First-principles data

Sc2Co3Ir (space group P63/mmc) was studied in r²SCAN, where its bulk modulus equals 159 GPa.
Within r²SCAN, rhombohedral ScLa4Te5 (space group R-3m) is found to have a magnetic moment of 0.00 μB per atom.
Ge at infinite dilution in cubic Laves phase Cr2Ti was studied in r²SCAN, where its heat of solution of Ge equals -0.88 eV, its heat of solution of Ge at saturation equals 1.13 eV and its change of volume by one atom of Ge equals 2.8 Å³.
Within r²SCAN+rVV10, trigonal Ca2SeCl2 (space group P-3m1) is found to have a bulk modulus of 27 GPa.
Within r²SCAN+U, monoclinic Ga2Fe4O9 (space group Cc) is found to have a shear modulus of 94 GPa and a Young's modulus of 247 GPa.
DyAl2Si2 (space group P-3m1) was studied in r²SCAN, where its density equals 4.55 g/cm³, its energy above competing phases equals -6 meV/atom and its states at Fermi level equals 0.30 per eV per atom.
Within GGA-PBEsol, YZr2Sn (space group Cmcm) is found to have a formation energy of -0.52 eV per atom.
orthorhombic Cu4YGd (space group Imm2) was studied in r²SCAN, where its shear modulus equals 19 GPa and its Young's modulus equals 54 GPa.
monoclinic Zr5O2N4 (space group C2/m) (spin polarisation off) was studied in r²SCAN, where its density equals 6.46 g/cm³, its cohesive energy equals 7.07 eV/atom and its states at Fermi level equals 0.32 per eV per atom.
Within the study of a defect (r²SCAN+rVV10, against HSE06's band edges), interstitial Al in CdGaSbTe (space group R3m) is found to have a defect's formation energy in mid-gap, under the growth that favours it of 1.80 eV and an interstitial's formation energy in mid-gap, from its element of 1.74 eV.
Nb3WSe8 (space group Cm) (compare: mixture) was studied in LDA, where its volume in LDA equals 20.14 Å³ per atom, its formation energy in LDA equals -0.820 eV per atom and its largest moment on an atom in LDA equals 0.00 μB.
Within G₀W₀@r²SCAN, 4H-tin(IV) sulfide (space group P6_3mc) is found to have a computed band gap by G0W0 of 2.15 eV. Experiment gives it a band gap of 2.22 eV (4-layer polytype, optical absorption).
Within RPBE, a (40-3)-oriented alpha-Ga5Fe6 surface (slab: large) is found to have an adsorption energy of C by RPBE of 1.74 eV, an adsorption energy of O by RPBE of -0.56 eV and an adsorption energy of C less that of O by RPBE of 2.296 eV.
Within r²SCAN+U+rVV10, monoclinic W2Y5O12 (space group C2/m) is found to have a shear modulus of 80 GPa and a Young's modulus of 208 GPa.
Within r²SCAN, hexagonal Cu6La2Sr (space group P6/mmm) is found to have a volume of 21.2 Å³ per atom.
The (11-21) surface of TiCrAs (space group P-62m) (no spin) was studied in GGA-PBEsol, where its surface energy equals 2.03 J/m².
a (30-1)-oriented monoclinic Hf6AlN3 surface (space group P2_1/m) was studied in r²SCAN, where its work function equals 4.01 eV.
rhombohedral GaIn3O6 (space group R-3) was studied in r²SCAN+rVV10, where its formation energy equals -1.95 eV per atom.
A neutral O vacancy in K2Li3FeO4 (space group P21/c) was studied in r²SCAN+U, where its change of the net moment by a vacancy equals 0.00 μB.
Within r²SCAN+U+rVV10, orthorhombic sodium orthoniobate (Na3NbO4) (space group Pmn2_1) (spin polarisation off) is found to have a formation energy of -2.43 eV per atom.
monoclinic GdTl3I6 (space group P2_1/c) was studied in r²SCAN, where its volume equals 43.9 Å³ per atom.
a (101)-oriented monoclinic GaNdTe2 surface (space group P2_1/m) was studied in r²SCAN+rVV10, where its surface energy equals 0.60 J/m².
Within r²SCAN, a neutral manganese monovacancy in orthorhombic AlMn5 (space group Cmmm) is found to have a change of the net moment by a vacancy of 5.21 μB.
YCoW2O8 (space group P2) was studied in r²SCAN+U, where its formation energy equals -2.44 eV per atom.